Pt$_2$B [P6$_3$/mmc] was studied in DFT-PBEsol, where its formation energy equals -0.2 eV/atom.

K$_2$Mo$_3$O$_{10}$ (dipotassium trimolybdate) [C2/c] was studied in DFT-HSE06, where its formation energy equals -2.0 eV/atom.

AuTeI [P21/c] was studied in HSE06+D3, where its formation energy equals -0.1 eV/atom.

NdScO$_3$ (neodymium scandium oxide) [Pnma] was studied in revPBE, where its formation energy equals -3.3 eV/atom.

Within rev-vdW-DF2, YNiAl$_2$ [Cmcm] is found to have a formation energy of -0.7 eV/atom.

Within MACE-MPA-0 (a learned potential that was trained on PBE), at its own relaxed structure and not DFT's, GdIn$_3$ [Pm$\bar{3}$m] is found to have a formation energy of -0.4 eV/atom.

Within vdW-DF-cx, L12 Cu3Au [Pm-3m] is found to have a formation energy of 0.0 eV/atom. Experiment gives it a formation enthalpy of -26.8 kJ/mol (L12).

Within PET-OMat (a learned potential that was trained on PBE), at its own relaxed structure and not DFT's, HfMo2 [Fd-3m] is found to have a formation energy of -0.2 eV/atom. Measurements on it find a formation enthalpy of -19.2 kJ/mol, or -0.06633 eV/atom (powder, high-temperature direct synthesis calorimetry).

Within LAK, KOs$_2$O$_6$ [Fd$\bar{3}$m] is found to have a formation energy of -1.4 eV/atom.

CsCl-type LaMg was studied in B3LYP, where its formation energy equals -0.2 eV/atom. As measured, it has a formation enthalpy of -5.7 kcal/mol (298 K).

wurtz-stannite Li$_2$CdGeS$_4$ was studied in DFT-PBEsol, where its formation energy equals -0.9 eV/atom.

Ag$_7$PbP$_3$S$_{12}$ [P2$_1$/c] was studied in RPBE (remark: it relaxed far from the starting structure), where its formation energy equals -0.2 eV/atom.

pyrite-type nickel disulphide [Pa$\bar{3}$] was studied in optB88-vdW, where its formation energy equals -0.3 eV/atom. Experimentally, it has a formation enthalpy of -131.4 kJ/mol (298 K).

Within r2SCAN+D4, BaMnO3 [P63mc] is found to have a formation energy of -2.7 eV/atom.

BiPS$_4$ (bismuth tetrathiophosphate) [Ibca] was studied in HSEsol, where its formation energy equals -0.4 eV/atom.

Ba$_2$B$_6$O$_9$(OH)$_4$ [P2$_1$] was studied in r2SCAN+D4, where its formation energy equals -2.5 eV/atom.

Within HSE06, corrected for spin-orbit coupling, tetragonal sodium tetrathioantimonate is found to have a formation energy of -0.9 eV/atom.

Within LAK, MnGa$_4$ [Im$\bar{3}$m] is found to have a formation energy of -0.1 eV/atom.

C14 TiMn$_2$ was studied in BEEF-vdW, where its formation energy equals -0.2 eV/atom. In the lab, it shows a formation enthalpy of -86.75 kJ/mol (298 K, drop calorimetry).

Ni2MnGa [Fm-3m] was studied in OFR2, where its formation energy equals -0.3 eV/atom. Experiment gives Ni2MnGa (Fm-3m) a formation enthalpy of -119.2 kJ/mol (298 K, direct reaction calorimetry).

russellite bismuth tungsten oxide was studied in B3LYP, where its formation energy equals -1.8 eV/atom. When it is measured, the formation enthalpy is -1441 kJ/mol (oxide-melt solution calorimetry).

Within rVV10, B2 HoRh is found to have a formation energy of -0.9 eV/atom. In the lab, it shows a formation enthalpy of -174 kJ/mol (298 K, high temperature calorimetry).

Within RPBE, CsPbI2Br [Pnma] is found to have a formation energy of -1.1 eV/atom.

Within HSEsol, YCo$_3$B$_2$ [P6/mmm] is found to have a formation energy of -0.3 eV/atom.